DFT results

When CaCo2Ge2 [I4/mmm, tetragonal] is calculated with PET-OMat-S (machine-learned potential), the mean atomic volume is 16.4 Å^3/atom. When In3P2Sb [Imm2, orthorhombic] is calculated with DFT-r2SCAN, the mean atomic volume is 28.6 Å^3/atom. When In3Sb2P [I-4m2] is calculated with PBE+D3(BJ), the mean atomic volume is 31.7 Å^3/atom. When Mg2GeSiN4 [Pc] is calculated with MACE-MPA-0 (machine-learned potential), the mean atomic volume is 11.5 Å^3/atom. When Sc2In2AlN5 [Imm2] is calculated with DFT-PBEsol, the mean atomic volume is 11.3 Å^3/atom. We ran PET-OMat-S (machine-learned potential) on BaNi2As2 [C2/m, monoclinic] and found that its mean atomic volume is 20.4 Å^3/atom. When MoNiSi [F-43m, cubic] is calculated with SevenNet-l3i5 (machine-learned potential), the mean atomic volume is 14.6 Å^3/atom. We ran MACE-MPA-0 (machine-learned potential) on ordered InSb0.25As0.75 [P-43m, cubic] and found that its mean atomic volume is 31.3 Å^3/atom. We ran DFT (LDA) on ordered Sn0.25Ge0.75I2 [R-3m, rhombohedral] and found that its mean atomic volume is 34.6 Å^3/atom. When B8AsP3Sb4 [I-4m2, tetragonal] is calculated with DFT-PBEsol, the mean atomic volume is 14.8 Å^3/atom. We ran PBEsol+D3(BJ) on ordered Sr0.5Ca0.5Te [P4/mmm, tetragonal] and found that its mean atomic volume is 32.5 Å^3/atom. We ran MEAM (force field) on bcc Mg and found that its mean atomic volume is 22.8 Å^3/atom. Experimentally, Mg (P63/mmc) has a volume of 23.24 Å³/atom (diffraction). When OsSe2 [Pnnm, orthorhombic] is calculated with DFT-PBEsol, the mean atomic volume is 18.3 Å^3/atom. Experiment gives OsSe2 (Pa-3) a volume of 17.52 Å³/atom (diffraction). When ordered NaTa0.5Nb0.5O3 [R3, rhombohedral] is calculated with DFT-PBEsol, the mean atomic volume is 11.9 Å^3/atom. We ran SCAN on HfGeZrTiO8 [I-4, tetragonal] and found that its mean atomic volume is 10.5 Å^3/atom. When Al2NP [P3m1, trigonal] is calculated with DFT (LDA), the mean atomic volume is 14.6 Å^3/atom. We ran DFT-PBE on Au4Cu [C2/m, monoclinic] and found that its mean atomic volume is 16.8 Å^3/atom. We ran rigid-ion Morse (force field) on ordered Mg0.5Zn0.5Sn0.5Si0.5O3 [R3, rhombohedral] and found that its mean atomic volume is 10.2 Å^3/atom. We ran DFT-PBE on Ba2SrZr2SnO9 [Cmmm, orthorhombic] and found that its mean atomic volume is 14.7 Å^3/atom. We ran DFT (LDA) on zinc-blende InSb [F-43m] and found that its mean atomic volume is 33.5 Å^3/atom. Measurements on it find a volume of 33.98 Å³/atom (diffraction). When Al2PSb [Pmn21] is calculated with DFT-PBE, the mean atomic volume is 25.1 Å^3/atom. We ran PET-OMat-S (machine-learned potential) on MnFe2Co2 [C2/m, monoclinic] and found that its mean atomic volume is 11.5 Å^3/atom. We ran MACE-MPA-0 (machine-learned potential) on PdPt7Ge4Si4 [Cm, monoclinic] and found that its mean atomic volume is 15.9 Å^3/atom. When luzonite-type In0.25Ga0.75P is calculated with GFN1-xTB (tight binding), the mean atomic volume is 23.1 Å^3/atom. When ordered In0.75Al0.25P [Amm2, orthorhombic] is calculated with DFT-r2SCAN, the mean atomic volume is 24.3 Å^3/atom. We ran DFT-PBEsol on Fe5Pt3Ni4 [Pm] and found that its mean atomic volume is 12.1 Å^3/atom. We ran PET-MAD-S 1.6 (machine-learned potential) on ordered AlAs0.25P0.25Sb0.5 [P-42m, tetragonal] and found that its mean atomic volume is 25.4 Å^3/atom. We ran SevenNet-l3i5 (machine-learned potential) on cubic SrNbO3 and found that its mean atomic volume is 13.7 Å^3/atom. Experiment gives SrNbO3 (Pnma) a volume of 13.07 Å³/atom (diffraction). We ran DFT-PBEsol on zinc-blende Si0.5Ge0.5 and found that its mean atomic volume is 21.5 Å^3/atom. When Mo2CrWB16 [P-1, triclinic] is calculated with DFT-PBEsol, the mean atomic volume is 8.2 Å^3/atom. We ran PET-OMat-S (machine-learned potential) on ordered Cd0.5Hg0.5S [Cm, monoclinic] and found that its mean atomic volume is 26.6 Å^3/atom. When rock-salt ZnO [Fm-3m, cubic] is calculated with PBEsol+D3(BJ), the mean atomic volume is 9.5 Å^3/atom. As measured, ZnO (P63mc) has a volume of 11.90 Å³/atom (293 K, diffraction).